PET-MAD, anharmonic (SCPH), on a structure that the potential relaxed and DFT didn't run on B3 Bi1 Cd4 O10 [#8], temperature: 300 finished: lowest static frequency in the superlattice at 300 K by SCPH in a learned potential = -34 cm⁻¹, static frequency of the softest mode that doubles the cell at 300 K by SCPH in a learned potential = -4 cm⁻¹, static frequency of the lowest optical mode at Γ, if it's polar, at 300 K by SCPH in a learned potential = -34 cm⁻¹, anharmonicity σ, with zero-point motion, at 300 K by SCPH in a learned potential = 0.27, anharmonicity σ, without zero-point motion, at 300 K by SCPH in a learned potential = 0.28
r²SCAN run on Al2 B2 Fe3 [#65] (remark: the magnetic order is undecided) finished: largest atomic moment = 1.78 μB, magnetisation = 0.00 T, size of the spin polarisation at Fermi level = 0.00 %, lead of parallel spins over the best other order = -1 meV per magnetic atom
r²SCAN run on magnesium chromate [#63] finished: lattice thermal conductivity in its best direction at 300 K by the Boltzmann equation in r2SCAN = 13.33 W/(m K), share of the lattice thermal conductivity in r2SCAN at 300 K that is left in grains of 50 nm = 63.3 %
r²SCAN run on Al3 Ba1 Si1 [#107] finished: width of the hyperbolic range of photon energy = 0.00 eV, chroma C* = 3, lightness L* = 81, redness a* = 0.00, yellowness b* = -3, least plasma energy over polarisations = 2.68 eV
HSE06 run on Ca2 O6 Sb1 Sc1 [#14] finished: computed least direct gap = 5.98 eV
HSE06 run on Rb2OsO2F4 [C2/m] finished: computed least direct gap = 3.15 eV
HSE06 run on Cs2ZrW3O12 [C2] finished: computed least direct gap = 4.40 eV, computed band gap with spin-orbit coupling = 4.31 eV; vs experimental value: CsZr0.5W1.5O6 (alloy, Fd-3m): band gap = 3.5 eV (diffuse reflectance)
r²SCAN run on C4 Nb3 Zr1 [#166], (01-18) face finished: surface energy = 1.60 J/m²
r²SCAN run on aluminum tetraoxycarbide [#36] finished: shear modulus = 73 GPa, Young's modulus = 186 GPa
phonons alone in r2SCAN, at 300 K run on Mo5 W2 [#166] finished: mean free path of electrons at 300 K in r2SCAN = 13.5 nm
r²SCAN run on Ge4 O12 Ti1 Zr3 [#6], (100) face (remark: may be polar) finished: surface energy = 1.25 J/m²
r²SCAN run on Fe1 Ge1 Nb1 [#189] finished: bulk modulus = 173 GPa
r²SCAN run on HfSBr [Pmmn] finished: distance of the first peak above the first inflection = 3.4 eV
r²SCAN run on Hg1 Mg1 O4 Zn2 [#121] finished: formation energy = -1.57 eV per atom
Meep, on r2SCAN run on TiW3 [Fm-3m] finished: contrast of the mask's dense lines = 90.1 %, mask's difference in best focus between two pitches = 12.1 nm
r2SCAN, without spin-orbit coupling, over all directions run on calcite-type lutetium borate finished: electron effective mass = 0.48 electron masses